DFT results

Sb3Cl14Br [I4/m] was studied in PBEsol (remark: doubtful), where its direction-averaged hole mass mh (harmonic mean) equals 4.487 m0.
Within MS2, PdMn [P4/mmm] is found to have an atomic volume of 14.4 A^3/atom. Experiment gives PdMn (P4/mmm) a volume of 14.84 Å³/atom (diffraction).